PBEsol gives Ga2B2As2PSb in P2 a bulk elastic modulus of 92 GPa.

PBEsol predicts that AlGaBAs3 in Imm2 has a bulk elastic modulus of 86 GPa.

rVV10 gives Sn3NbSe8 in P2/m a bulk elastic modulus of 35 GPa.

LDA predicts that Al4InN3As2 in I-4m2 has a bulk elastic modulus of 123 GPa.

HSE06 gives Sn2Pd in Fm-3m a bulk elastic modulus of 91 GPa.

PBEsol predicts that Pd7Ir in Fm-3m has a bulk elastic modulus of 228 GPa.

MACE-MPA-0 (machine-learned potential) predicts that AuMg2As in Fm-3m has a bulk elastic modulus of 68 GPa.

HSE06 gives InPdAgSc in F-43m a bulk elastic modulus of 108 GPa.

PBEsol gives PtNaPS2O2 in Ima2 a bulk elastic modulus of 21 GPa.

MACE-MPA-0 (machine-learned potential) predicts that TaVCrRu in P4mm has a bulk elastic modulus of 252 GPa.

PET-OMat-S (machine-learned potential) predicts that PbSnCd2PSb3 in P1 has a bulk elastic modulus of 37 GPa.

PET-OMat-S (machine-learned potential) predicts that MoNbAs2 in Imm2 has a bulk elastic modulus of 170 GPa.

PBEsol predicts that Ag3Te2 in P-3m1 has a bulk elastic modulus of 68 GPa.

PET-OMat-S+D3(BJ) (machine-learned potential) gives Hg5S4Te in I-4 a bulk elastic modulus of 51 GPa.

MEAM (force field) gives Fe3Mn2 in Fmmm a bulk elastic modulus of 158 GPa. As measured, Fe3Mn2 (alloy, Fm-3m) has a bulk modulus of 123 GPa (293 K, ultrasonic pulse-echo overlap).

optPBE-vdW predicts that palladium(IV) oxide in R-3m has a bulk elastic modulus of 66 GPa.

PBEsol predicts that Cu3SbS4 in P-43m has a bulk elastic modulus of 82 GPa.

MACE-MPA-0 (machine-learned potential) gives Sn4Se5S3 in Cm a bulk elastic modulus of 34 GPa.

PBEsol gives Al2Ag2STeSe2 in C2 a bulk elastic modulus of 60 GPa.

PBEsol gives PdCo2Ni in P4mm a bulk elastic modulus of 225 GPa.

PET-OMAD-S (machine-learned potential) gives Zn5CdSTe4Se in Cm a bulk elastic modulus of 52 GPa.

PET-OMat-S (machine-learned potential) predicts that SrCaCu2Si2 in P4mm has a bulk elastic modulus of 50 GPa.

PBEsol gives Ti2VMoC4 in P2/m a bulk elastic modulus of 308 GPa.

PET-OMAD-S+D3(BJ) (machine-learned potential) gives Cd4BeSeTe4 in R3m a bulk elastic modulus of 49 GPa.